Computed values

(110) Mg3Zn2Sn surface (space group P4/mmm), 4.7 Å film | BEEF-vdW (remark: doubtful) | near-Fermi-level density of states (DOS, window half-width ≈ 0.2 eV): 0.303 states/eV per atom
(110) Mg4NbRh5 surface (space group P4/mmm), 8.8 Å film | DFT (r2SCAN) | vacuum work function: 4.36 eV
Al8As3PSb4 (space group C2) | hybrid DFT (HSE06) | mean nearest-neighbour (NN) distance of arsenic for a coordination number of 4: 2.472 angstrom | mean nearest-neighbour (NN) distance of phosphorus for a coordination number of 4: 2.405 angstrom
Ag3In (space group C2/m) | DFT (r2SCAN) | near-Fermi-level density of states (DOS, window half-width ≈ 0.4 eV): 0.296 states/eV per atom
ZrRu (space group Cmcm) | optPBE-vdW | cell volume per atom: 18.0 A^3/atom; vs experimental value: ZrRu (Pm-3m): volume 17.21 Å³/atom (diffraction)
L21 ScAu2Al, point defect V_{Al}^×, 32-atom cell | DFT (r2SCAN) | near-Fermi-level density of states (DOS, window half-width ≈ 0.4 eV): 0.424 states/eV per atom
(110) Ru2AuAl3 surface (space group P4/mmm), 8.7 Å film | DFT (r2SCAN) | surface energy γ: 1.85 J/m2
(11-20) Ni3Cu2Ga surface (space group P-3m1), 7.9 Å film | HSE12s | vacuum work function: 4.64 eV
(100) WMoC2 surface (space group Imm2), 5.8 Å film | r²SCAN+rVV10 | surface energy γ: 4.16 J/m2
V3Sn (space group P4/mmm), neutral vanadium on the Sn site, 32-atom cell, V-rich | PET-OMat-S (machine-learned potential) | ΔEf: 0.32 eV
Cd3HgZn2S6 (space group P3m1) | DFT (r2SCAN) | unit-cell edge length a: 4.032 angstrom | lattice parameter c: 20.00 angstrom
Ag2ZnSiO4 (space group Pc), point defect As_{O} (site 1 of 4), 1 in 16 | HLE16 | net spin magnetic moment per cell: 1 μ_B | largest on-site spin moment: 0.332 μ_B
Cd2Zn2S3Te (space group R3m) | PET-OMat-S (machine-learned potential) | cell volume per atom: 25.2 A^3/atom
Ba7Bi3O2 (space group I4/mmm) | hybrid DFT (HSE06) | near-Fermi-level density of states (DOS, window half-width ≈ 0.4 eV): 0.403 states/eV per atom
ScZr4N4 (space group I4/m), point defect C_{N}, 1 in 16 | SevenNet-l3i5 (machine-learned potential) | energy of substitution: 1.62 eV
Au5Ag7 (space group Pmm2), point defect V_{Ag}^× (site 2 of 5), 36-atom cell, Ag-rich | DFT (LDA) (remark: doubtful: it includes the strain energy of another functional's geometry) | ΔEf: 1.62 eV
UNi4Sn (space group F-43m), point defect Ni_{Sn}^×, 24-atom cell | DFT-PBEsol | near-Fermi-level density of states (DOS, window half-width ≈ 0.4 eV): 1.568 states/eV per atom | largest on-site spin moment: 0.001 μ_B | spin polarization near the Fermi level: 4.27 %
Ca2SnBi4 (space group I4/mmm) | hybrid DFT (HSE06) | near-Fermi-level density of states (DOS, window half-width ≈ 0.4 eV): 0.402 states/eV per atom
PtBrCl2 (space group C2/c) | DFT (r2SCAN) | cell volume per atom: 25.2 A^3/atom
(010) Y2IrSi surface (space group Amm2), 6.2 Å film | hybrid DFT (HSE06) (remark: doubtful: it includes the strain energy of another functional's geometry) | surface energy γ: 1.38 J/m2
(10-10) NaRhS2 surface (space group P-3m1), 9.3 Å film | HSE12s | computed minimum direct band gap: 1.322 eV
In4PAs3 (space group Pm) | rev-vdW-DF2 | computed energy gap between occupied and unoccupied states: 0.000 eV
MgScCu2 (space group P63/mmc), (10-10) surface, 11.4 Å film | DFT (r2SCAN) | surface energy γ: 1.70 J/m2
Ti3Ir2NiInAl2 (space group Amm2), point defect V_{Al}^×, 27-atom cell, from the pure elements | DFT (r2SCAN) | ΔEf: 3.24 eV